Calculated properties

1. Cd2Zn3S4Se (R3m): revPBE+D3(BJ) theoretical minimum direct band gap 0.970 eV
2. PbSnSSe (Amm2): PBE theoretical band gap Eg 0.7 eV
3. Ag6InSn (P4/mmm): PET-OMat-S (machine-learned potential) (remark: without LO-TO splitting) highest phonon wavenumber at q = 0 (without LO–TO splitting) 136 cm⁻¹
4. Ni3Sn2Bi2 (C2/m): PET-OMat-S (machine-learned potential) enthalpy of formation -0.1 eV/atom
5. SmAlGe (I4_1md): PBE DOS near EF (about ±0.2 eV) 2.738 states/eV per atom, electron spin polarization in an energy window around EF 87.34 %, maximum local spin moment 5.414 Bohr magnetons
6. La3AlC (Pm-3m), +2.4% shear strain between [110] and [001]: SevenNet-l3i5 (machine-learned potential) E_strained − E_unstrained 1.120 meV/atom, tangential stress 0.530 GPa
7. Hf2TiCN2 (P3m1): PBE V/N 11 Å³/atom
8. La2ScAlO6 (P-6m2), on the lattice of Y2ScAlO6: MACE-MPA-0 (machine-learned potential) (remark: without LO-TO splitting) highest phonon wavenumber at q = 0 (without LO–TO splitting) 872 cm⁻¹
9. Ta3VO10 (Pm): PBE V/N 14 Å³/atom
10. Ga2PAs (Pmn2_1): PBEsol (remark: without LO-TO splitting) highest phonon wavenumber at q = 0 (without LO–TO splitting) 364 cm⁻¹
11. 2H-aluminium nitride, +1.6% equibiaxial strain in (10-10), other strain components zero: MEAM (force field) E_strained − E_unstrained 8.311 meV/atom, average of the two in-plane principal stresses (tension taken as positive) 7.680 GPa
12. TiCu (P-6m2), (0001) biaxial strain, ε = -1.6%: EAM (force field) (remark: doubtful: it relaxed to a cell whose proportions differ from the given one's by over 8%) E_strained − E_unstrained 5.037 meV/atom, average of the two in-plane principal stresses (tension taken as positive) -3.467 GPa
13. ReO3-type tungstic oxide: PBEsol V/N 14 Å³/atom [expt.: WO3 (P21/c): volume = 13.24 Å³/atom (diffraction)]
14. Sr2TiSnO6 (Fm-3m), -2.4% [110] uniaxial strain: rigid-ion Morse (force field) E_strained − E_unstrained 5.800 meV/atom, σ_uniaxial (tensile > 0) -6.154 GPa
15. CoRu3Si8 (Pmmm), on the lattice of CoNi3Si8: r²SCAN+rVV10 theoretical band gap Eg 0.0 eV
16. CuSb2GaSe5 (P3m1): r²SCAN+D3(BJ) (remark: doubtful: it includes the strain energy of another functional's geometry) enthalpy of formation -0.3 eV/atom
17. ScAlN2 (P-6m2), strained +1.5% in shear between [1-100] and [0001]: GW (G0W0@PBE) theoretical band gap Eg 2.7 eV
18. FeO (iron monoxide) (P4_2/mmc): PBEsol (remark: not the ground state) DOS near EF (about ±0.2 eV) 0.967 states/eV per atom, mean magnitude of the group velocity on the Fermi surface 1.643 10⁵ m/s, electron spin polarization in an energy window around EF -69.47 %, maximum local spin moment 1.983 Bohr magnetons [expt.: FeO (Fm-3m): ordered moment = 4.03 μB (for Fe, for the composition Fe₀.₉₉O, at 8 K, by neutron diffraction, on a powder)]
19. SnSi5 (P3m1): PBE polycrystalline shear modulus in the Voigt-Reuss-Hill approximation 48.08 GPa, E_Hill 118.5 GPa, single-crystal elastic constant C11 140.0 GPa, single-crystal elastic constant C12 44.91 GPa, single-crystal elastic constant C13 33.30 GPa, single-crystal elastic constant C33 163.0 GPa
20. BaNi2PAs (P4mm), spins ferromagnetic: WC (remark: doubtful) DOS near EF (about ±0.4 eV) 0.676 states/eV per atom, electron spin polarization in an energy window around EF -21.46 %
21. Mg3ZnO4 (Imm2), -2% [100] uniaxial strain: PBE lowest zone-centre optic mode frequency (negative when imaginary) 157.7 cm⁻¹, average ε∞ 3.343, n∞ (orientational average) 1.828
22. Ba2SnTiO6 (Fm-3m), +2% equibiaxial strain in (001), other strain components zero: PET-OMat-S+D3(BJ) (machine-learned potential) (remark: without LO-TO splitting) highest phonon wavenumber at q = 0 (without LO–TO splitting) 689 cm⁻¹
23. TeGeO4 (Cmmm), lattice fixed to that of TeSiO4: PBE theoretical minimum direct band gap 1.356 eV
24. CrB-type calcium monosilicide: r2SCAN mass per unit volume 2.381 g cm⁻³, mean nearest-neighbour (NN) spacing 2.765 Å, cell parameter a 4.546 Å, b-axis length 10.72 Å, c lattice constant 3.903 Å, mean bond length between the Si site and its 9 nearest neighbours 2.970 Å [expt.: density = 2.386 g/cm³ (X-ray), a = 4.59, b = 10.795, c = 3.91 Å (diffraction, on the paper's own axes)]
25. β-cristobalite SiO2 (I-42d), +0.5% biaxial strain in the (001) plane: PBE V/N 16 Å³/atom [expt.: unstrained SiO2 (P3121): volume = 12.56 Å³/atom (diffraction)]
26. CaTlAlN2 (Cm): PBEsol enthalpy of formation -0.6 eV/atom
27. Ba2ZrTiO6 (Fm-3m): PET-OMAD-S (machine-learned potential) V/N 14 Å³/atom
28. La2Y2Sc2O9 (P3m1), lattice fixed to that of La2Y2Lu2O9: PBE theoretical band gap Eg 2.7 eV
29. Zr3W2Si3 (P6_3/mcm): PBEsol enthalpy of formation -0.7 eV/atom
30. InGaN2 (P3m1), (10-10) biaxial strain, ε = +1%: PBEsol E_strained − E_unstrained 2.188 meV/atom, average of the two in-plane principal stresses (tension taken as positive) 2.854 GPa
31. Sc2Se2Te, sheet: PBEsol lowest zone-centre optic mode frequency (negative when imaginary) 59.96 cm⁻¹
32. NaPO3 (sodium metaphosphate) (R-3c), (0001) biaxial strain, ε = -1.5%: SevenNet-0 (machine-learned potential) V/N 14 Å³/atom [expt.: unstrained NaPO3 (P21/c): volume = 13.00 Å³/atom (diffraction)]